Calculated properties

Crystal & Space group & System & Method & Largest spin moment on one atom [μB] & measured \\
\hline
CuCrO2 & P63/mmc & -0.75% biaxial strain in the (0001) plane & r2SCAN & 2.738 & unstrained CuCrO2 (R-3m): ordered moment = 2.8 μB (single crystal, for Cr, 5 K, neutron diffraction) \\